Calculated properties

compound & space group & system & theory & remark & result & measured \\
\hline
cubic Cd$_{4}$As$_{2}$I$_{3}$ & Pa-3 & - & r2SCAN+D4 & - & cell parameter a 13.061 Å & a = 12.993 Å (diffraction) \\
half-Heusler zirconium nickel tin & F-43m & - & HSE06+D3 & - & cell volume per atom 18 Å3/atom & volume 18.91 Å³/atom (diffraction) \\
CsTa3O6(SeO3)2 & P-3m1 & - & MS2 & - & cell volume per atom 16 Å3/atom & volume 15.47 Å³/atom (293 K, diffraction) \\
tetragonal EuIr$_{2}$Si$_{2}$ & I4/mmm & - & BLYP & - & v$_{L}$ 4.43 km/s; transverse sound velocity 2.69 km/s; Debye temperature 334 K & Debye temperature 270 K (single crystal, calorimetric, low-temperature specific heat) \\
A15 Ti$_{3}$Ir & - & - & revPBE+D3 & - & formation energy -0.6 eV atom⁻¹ & - \\
perovskite europium manganite & - & - & B3LYP & - & bulk modulus K 137 GPa & bulk modulus 185 GPa (orthorhombic, synchrotron XRD) \\
D-type erbium sesquisulfide & - & on the r2SCAN structure & DD-r2SCANH & 4f levels left out & calculated bandgap 2.8 eV & band gap 2.58 eV (monoclinic, single crystal) \\
cubic FeV$_{2}$O$_{4}$ & Fd-3m & - & revTPSS & - & cell volume per atom 11 Å3/atom & volume 10.79 Å³/atom (diffraction) \\
NaInSe2 & R-3m & - & rev-vdW-DF2 & - & formation energy -0.8 eV atom⁻¹ & - \\
BaLa2In2S7 & Pbam & - & HSE06+D3 & - & formation energy -1.8 eV atom⁻¹ & - \\
orthorhombic lithium metagermanate & Cmc2$_{1}$ & - & PBE+D3 & - & cell volume per atom 11 Å3/atom & volume 10.66 Å³/atom (diffraction) \\
tetragonal neodymium ditelluride & P4/nmm & - & r2SCAN+D4 & - & cell parameter a 4.504 Å; lattice parameter c 9.102 Å & a = 4.377, c = 9.06 Å (Cu2Sb type) \\
C15 yttrium dialuminide & - & - & rev-vdW-DF2 & - & cell volume per atom 20 Å3/atom & - \\
rhombohedral cobalt(II) carbonate & R-3c & - & PBE+D3 & D3 may have made this false & aggregate shear modulus 54.4 GPa; isotropic modulus of elasticity E 143 GPa; ν$_{iso}$ 0.309; c$_{11}$ 239 GPa; c$_{12}$ 112 GPa; c$_{13}$ 77.2 GPa & - \\
cubic rhodium metal & Fm-3m & - & revPBE & - & c$_{33}$ 392 GPa; c$_{44}$ 176 GPa; c$_{66}$ 176 GPa & C44 184 GPa (fcc, 300 K) \\
phenacite (beryllium silicate) & - & - & optB88-vdW & - & formation energy -3.0 eV atom⁻¹ & formation enthalpy -2144.3 kJ/mol, or -3.1749 eV/atom (298 K) \\
CsMnBr3 & P63/mmc & - & r2SCAN+U+rVV10 & - & spin magnetic moment μ$_{S}$ on the manganese atom 4.54 μ_B & ordered moment 3.5 μB (CsNiCl3 type, for Mn, 4.5 K) \\
rock-salt lead(II) selenide & - & on the r2SCAN+rVV10 structure & B3LYP & - & calculated bandgap 1.2 eV & band gap 0.26 eV (NaCl type, at L) \\
CsCl-type TmAu & Pm-3m & - & vdW-DF2 & - & formation energy -0.9 eV atom⁻¹ & - \\
cubic calcium fluoride & Fm-3m & - & revPBE+D3 & - & v$_{L}$ 6.36 km/s; transverse sound velocity 3.48 km/s; Debye temperature 475 K & longitudinal speed of sound 6.679 km/s (295.5 K, Hill average of single-crystal constants), transverse speed of sound 3.62 km/s (fluorite, isotropic polycrystalline average), Debye temperature 470 K (calorimetric, fit at T near theta/2) \\
orthorhombic CeRhAs & Pnma & - & optB88-vdW & - & c$_{33}$ 200 GPa; c$_{44}$ 25.8 GPa; c$_{66}$ 36.4 GPa & - \\
hexagonal ferric selenite & P6$_{3}$/m & - & vdW-DF2 & - & spin magnetic moment μ$_{S}$ on the iron atom 3.64 μ_B & - \\
Heusler Ni$_{2}$TaAl & - & - & r2SCAN+D3 & - & cell volume per atom 13 Å3/atom & - \\
zinc aluminate spinel & Fd-3m & on the r2SCAN structure & CAM-B3LYP & - & calculated bandgap 9.3 eV & - \\